Simulation summary

[HSE06+SOC] barium fluorogermanate (#166), conduction-band electrons: maximum power factor divided by relaxation time at 300 K = 3.1 ×10¹⁰ W/(m K² s), maximum power factor divided by relaxation time at 600 K = 8.5 ×10¹⁰ W/(m K² s), maximum power factor divided by relaxation time at 900 K = 15 ×10¹⁰ W/(m K² s)
[r2SCAN] Al₂S₁₄SiY₆ (#143), at a temperature of 300 K: κ_lat = 1.8 W m⁻¹ K⁻¹, isotope-pure lattice thermal conductivity (LTC) = 1.8 W m⁻¹ K⁻¹, lattice thermal conductivity at a grain size of 100 nm = 1.3 W m⁻¹ K⁻¹, lattice thermal diffusivity αL = 1.0 mm²/s, constant-volume heat capacity = 1.75 MJ/(m³ K), heat-capacity-weighted phonon–phonon linewidth in per cent of frequency = 2.3
[r²SCAN+SOC] O₃SY₃ (#148), holes (remark: The undoped crystal's own electrons and holes change the coefficient by 10 μV/K or more up to 10¹⁸ per cm³ at 600 K and up to 10¹⁹ at 900 K, and the second set's often at heavier doping and lower temperature too. Those values, of which some even have their sign reversed, hang on the gap, and on giving electrons and holes the same relaxation time. r2SCAN usually makes a gap too narrow. HSE06 gives these bands a gap of 1.39 eV): Seebeck coefficient α for a doping density of 1e+18/cm³ at 300 K = 763 μV K⁻¹, Seebeck coefficient α for a doping density of 1e+19/cm³ at 300 K = 564 μV K⁻¹, Seebeck coefficient α for a doping density of 1e+20/cm³ at 300 K = 366 μV K⁻¹, Seebeck coefficient α for a doping density of 1e+21/cm³ at 300 K = 166 μV K⁻¹
[HSE06] ceria (cerium(IV) oxide): optical permittivity ε_opt = 5.73, optical refractive index = 2.39, birefringence magnitude = 0.000, electronic zero-frequency reflectivity R(0) = 0.169, αel = 5.87 Å³ per formula unit [experiment: electronic permittivity 5.31 (single crystal, transmissivity and reflectivity), refractive index 2.2 (fluorite, infrared)]